When Ruddlesden-Popper ZrBa2O4 is calculated with r2SCAN, the lowest optical phonon at the zone centre (negative if imaginary) is 82.79 cm⁻¹, the mean lattice thermal conductivity at 300 K is 4.014 W/(m K), the lattice thermal conductivity across the c axis at 300 K is 4.314 W/(m K), the lattice thermal conductivity along the c axis at 300 K is 3.415 W/(m K) and the mean lattice thermal conductivity at 300 K with a single isotope of each element is 4.031 W/(m K).
When AlCuBe2Te4 (space group I-42m, No. 121) is calculated with r2SCAN (remark: without LO-TO splitting), the highest zone-center phonon frequency is 466 cm⁻¹.
We ran MACE-MPA-0 (machine-learned potential) on CdAs2 (space group P-3m1, No. 164) and found that its volume is 23.3 Å³ per atom.
We ran PBEsol on Li2InAsS4 (space group I-42m) and found that its lowest optical phonon at the zone centre (negative if imaginary) is 66.20 cm⁻¹.
When CsKPdSi2 (space group P-6m2) is calculated with HSE06, the theoretical smallest direct gap is 0.991 eV.
When Zn4Hg2S3Se3 (space group P3m1, No. 156) (-2% uniaxial strain along [0001]) is calculated with Stillinger-Weber (force field), the volume is 22.9 Å³ per atom.
When ThCaRb2O4 (space group P2/m, No. 10) (+1.2% biaxial strain in the (010) plane) is calculated with r2SCAN+D4+SOC, the theoretical band gap is 3.56 eV.
We ran r2SCAN+D3(BJ) on SnNI (space group P4/nmm) and found that its lowest optical phonon at the zone centre (negative if imaginary) is -67.05 cm⁻¹.
We ran PBEsol on LiIBr2 (space group P63/mmc, No. 194) and found that its mean electron effective mass is 0.33 electron masses.
When NaIrF6 (space group R-3) is calculated with PBEsol+SOC, the largest spin moment on one atom is 0.734 μB and the largest orbital moment on one atom, in size is 0.289 μB.
When LiScPb2O6 (space group R3) (-0.8% uniaxial strain along [11-20]) is calculated with r2SCAN, the lowest optical phonon at the zone centre (negative if imaginary) is 122.0 cm⁻¹, the mean electronic relative permittivity is 5.563 and the long-wavelength refractive index (mean over directions) is 2.359.
When Li5NaCl3Br3 (space group P1, No. 1) is calculated with HSE06, the highest zone-centre vibration of the computed cell is 361.1 cm⁻¹ and the energy of mixing from Li2ClBr and Na2ClBr in the P-4m2 structure is 5.324 meV/atom.
When CsYS2 (space group R-3m) is calculated with r2SCAN, the volume is 29.2 Å³ per atom.
We ran r2SCAN on Ag2HgGeS2TeSe (space group P1) (on the lattice of Ag2HgSnS2TeSe) (remark: doubtful: the gap is so narrow that the bands may be crossed or inverted) and found that its theoretical band gap is 0.09 eV.
When 2H-SiC is calculated with PBEsol, the volume is 10.4 Å³ per atom. Experiment gives SiC (P63mc) a volume of 10.34 Å³/atom (diffraction).
We ran PBEsol+SOC on CuPtPd2 (space group P4/mmm, No. 123) and found that its volume is 13.9 Å³ per atom.
We ran r2SCAN on SnY2CaO (space group P4/mmm, No. 123) and found that its volume is 21.7 Å³ per atom.
We ran MACE-MPA-0 (machine-learned potential) on InB3Sb2As2 (space group Amm2, No. 38) (-3% biaxial strain in the (001) plane) and found that its lowest optical phonon at the zone centre (negative if imaginary) is 42.48 cm⁻¹.
We ran r2SCAN on Al4BSb5 (space group R3m) and found that its density is 4.426 g/cm³, its mean distance to the nearest neighbour is 2.555 Å, its lattice constant a is 4.246 Å, its lattice constant c is 52.44 Å and its mean distance from the Sb site to its first shell of neighbours is 2.605 Å.
We ran PBEsol on Sr4Ba3O7 (space group Immm, No. 71) (-1.2% uniaxial strain along [001]) (remark: without LO-TO splitting) and found that its highest zone-center phonon frequency is 435 cm⁻¹.
When ordered ZnTe0.75Se0.25 (space group P-43m, No. 215) is calculated with PET-MAD-S 1.6 (machine-learned potential), the shear modulus (Hill average) is 24.94 GPa, the Young's modulus (Hill average) is 64.04 GPa, the highest zone-centre vibration of the computed cell is 189.1 cm⁻¹, the energy of mixing from ZnTe and ZnSe in the F-43m structure is 15.32 meV/atom, the Poisson's ratio (Hill average) is 0.284 and the longitudinal speed of sound in a polycrystal is 3.856 km/s.
When AlNi2Sr (space group R-3m, No. 166) is calculated with PBEsol, the elastic constant C13 is 23.38 GPa, the elastic constant C33 is 104.1 GPa, the elastic constant C44 is 18.01 GPa, the Drude plasma energy (mean over directions) is 4.791 eV, the Drude plasma energy (in the basal plane) is 5.664 eV and the Drude plasma energy (along c) is 2.167 eV.
We ran PET-OMat-S (machine-learned potential) on Ga3Y4Si (space group Cm, No. 8) and found that its bulk modulus is 71 GPa.
We ran BLYP on La2TaNb3Co4 (space group C222) (remark: doubtful: it includes the strain energy of another functional's geometry) and found that its formation energy is -0.13 eV per atom.
We ran HSE06 on CsFrAt2 (space group P4/mmm, No. 123) (-0.8% biaxial strain in the (001) plane) and found that its theoretical band gap is 3.56 eV.
We ran r2SCAN on LiHg2TlS4 (space group I-42m) and found that its volume is 24.9 Å³ per atom.
When Mo5V3 (space group P4/mmm, No. 123) is calculated with LDA, the volume is 14.2 Å³ per atom.
When Ru2LaSiAs (space group I4mm, No. 107) (at 6 GPa) is calculated with MS-PBEl, the theoretical band gap is 0.00 eV.
We ran rVV10 on 1T-SiTe2 (space group P-3m1) (+2% uniaxial strain along [11-20], other dimensions held) (remark: doubtful) and found that its density of states within about 0.2 eV of the Fermi level is 0.538 states/eV per atom.
When Bi4Sc7Zr (space group I-42m, No. 121) is calculated with PBEsol, the lowest optical phonon at the zone centre (negative if imaginary) is 58.71 cm⁻¹.
We ran HSE06 on L1₂-ordered AgPt3 (+1.6% biaxial strain in the (001) plane) and found that its density of states within about 0.2 eV of the Fermi level is 0.644 states/eV per atom, its mean Fermi velocity is 5.438 10⁵ m/s, its energy relative to the unstrained cell is 3.547 meV/atom and its mean in-plane stress, positive in tension is 2.419 GPa.
When Ga4Ti2Lu (space group I4/mmm, No. 139) (+3.6% uniaxial strain along [001], other dimensions held) is calculated with r2SCAN+D3(BJ)-ATM, the density of states within about 0.2 eV of the Fermi level is 0.754 states/eV per atom, the energy relative to the unstrained cell is 11.46 meV/atom and the uniaxial stress, positive in tension is 5.842 GPa.